| formula | symmetry | system | theory | remark | result | expt. |
|---|---|---|---|---|---|---|
| CoTi | Pm-3m, No. 221 | (001) plane strained biaxially by +1.5%, remaining dimensions unchanged | PET-OMat-S (machine-learned potential) | without LO-TO splitting | maximum zone-center phonon frequency (no LO-TO splitting) 205 cm⁻¹ | - |
| Al2AsSb | P-4m2, No. 115 | - | PBE+D4 | without LO-TO splitting | maximum zone-center phonon frequency (no LO-TO splitting) 364 cm⁻¹ | - |
| Al2CuIrSc4 | R-3m, No. 166 | biaxial ε∥ = +0.5%, (0001) plane | DFT (PBEsol) | - | average DOS within approximately ±0.2 eV of the Fermi level 0.611 states/eV per atom | - |
| WZ InP | - | -0.8% [1-100] uniaxial strain | DFT (PBE) | without LO-TO splitting | maximum zone-center phonon frequency (no LO-TO splitting) 316 cm⁻¹ | unstrained InP (zinc blende (B3), F-43m): highest zone-centre phonon = 306.9 cm⁻¹ (confocal micro-Raman) |
| Ti2ZrHfO8 | C222, No. 21 | biaxial ε∥ = -1.5%, (001) plane | PET-OMat-S (machine-learned potential) | - | strain energy 3.549 meV per atom; mean in-plane stress σ∥ (positive = tensile) -2.915 GPa | - |
| In5N3As2 | I-4m2, No. 119 | - | DFT (PBEsol) | - | ΘD (elastic) 254.8 K | - |
| Ti2ZrPb3O9 | Cmmm, No. 65 | - | DFT (PBEsol) | - | ΔHf -2.44 eV atom⁻¹ | - |
| w-BN | P6_3mc, No. 186 | - | non-SCC DFTB (tight binding) | without LO-TO splitting | maximum zone-center phonon frequency (no LO-TO splitting) 962 cm⁻¹ | BN (hexagonal, AA' stacking, P63/mmc): highest zone-centre phonon = 1367 cm⁻¹ (infrared spectroscopy) |
| WTiO5 | I4mm, No. 107 | under an applied pressure of 6 GPa | r2SCAN meta-GGA | - | calculated bandgap energy 1.16 eV | - |
| Bi2Y2SbCl | P3m1, No. 156 | - | r²SCAN+rVV10 | - | ΔHf -0.70 eV atom⁻¹ | - |
| AlGaPSb | Pmm2, No. 25 | - | DFT (PBEsol) | - | volume per atom 24.3 Å³/atom | - |
| TaPO | C2/m, No. 12 | - | SevenNet-l3i5 (machine-learned potential) | - | volume per atom 19.2 Å³/atom | - |
| Sn2TiS6 | - | freestanding sheet | DFT (PBE) | - | ΔHf -0.64 eV atom⁻¹ | - |
| T1-phase NbNaO3 | - | - | DFT (PBE) | doubtful: it includes the strain energy of another functional's geometry | ΔHf -2.51 eV atom⁻¹ | NbNaO3 (orthorhombic, Pbcm): formation enthalpy = -1287 kJ/mol (298 K) |
| rock-salt ScS | Fm-3m | +1% biaxial strain in the (001) plane | DFT (PBEsol) | without LO-TO splitting | maximum zone-center phonon frequency (no LO-TO splitting) 332 cm⁻¹ | - |
| Nb2VCN2 | P-6m2, No. 187 | - | DFT (PBE) | doubtful: it includes the strain energy of another functional's geometry | ΔHf -0.80 eV atom⁻¹ | - |
| AlSc3O6 | R3, No. 146 | - | SevenNet-0 (machine-learned potential) | - | volume per atom 11.1 Å³/atom | - |
| Zn2Al2O5 | P63/mmc | - | DFT (PBE) | - | volume per atom 10.6 Å³/atom | - |
| Al2Cu | I4/mmm, No. 139 | fixed RuAl2 cell | PBE+SOC | - | average DOS within approximately ±0.2 eV of the Fermi level 0.410 states/eV per atom; ⟨vF⟩ 9.980 10⁵ m/s | - |
| Ni2P | P-62m, No. 189 | -3.6% [0001] uniaxial strain | DFT (PBEsol) | - | calculated bandgap energy 0.00 eV | unstrained Ni2P (P-62m): band gap = 0 eV (metallic, no gap) |
| alpha-cristobalite-like CO2 | - | (001) plane strained biaxially by -3.6%, remaining dimensions unchanged | DFT-LDA | - | ε∞ (isotropic average) 3.359; static refractive index n(0) averaged over directions 1.833; linear birefringence (e-ray index minus o-ray index) 0.034 | unstrained CO2 (solid, Pa-3): refractive index = 1.41 (at 589 nm) |
| SnGeSi6 | P-42m | at 1 GPa | GFN1-xTB (tight binding) | - | volume per atom 23.0 Å³/atom | - |
| CdZnSe2 | Cm | -0.8% biaxial strain in the (001) plane | HSE06@PBE | - | calculated smallest direct gap 1.791 eV | unstrained CdZnSe2 (alloy, F-43m): band gap = 2.1 eV (experimental value quoted from Adachi's 2009 compilation) |
| half-Heusler ScNiSb | F-43m, No. 216 | - | DFT (PBE) | - | calculated bandgap energy 0.27 eV | band gap = 0.38 eV (Arrhenius fit of resistivity) |
| AlB5N6 | Amm2, No. 38 | - | GFN1-xTB (tight binding) | doubtful: it relaxed to a cell whose proportions differ from the given one's by over 8% | volume per atom 10.9 Å³/atom | - |
| GeO | P4/nmm | - | optB88-vdW | - | highest Γ-point phonon frequency of the simulation cell 444.8 cm⁻¹ | - |
| HfTiMo2 | P2/m | - | DFT (PBEsol) | - | average DOS within approximately ±0.2 eV of the Fermi level 1.098 states/eV per atom | - |
| AcCl3 | P6_3/m, No. 176 | - | r2SCAN meta-GGA | without LO-TO splitting | maximum zone-center phonon frequency (no LO-TO splitting) 241 cm⁻¹ | - |
| GeBiSbTe4 | - | freestanding sheet | DFT (PBE) | - | calculated smallest direct gap 0.971 eV | - |
| Fe2CsSiAs | I4mm, No. 107 | biaxial ε∥ = +1%, (001) plane | DFT (PBEsol) | - | volume per atom 21.0 Å³/atom | - |
| NbTaC2 | P-6, No. 174 | biaxial ε∥ = -1.6%, (0001) plane | DFT (PBEsol) | - | volume per atom 11.7 Å³/atom | - |
| BiSbS3 | C2/m | - | DFT-LDA | - | calculated bandgap energy 0.79 eV | - |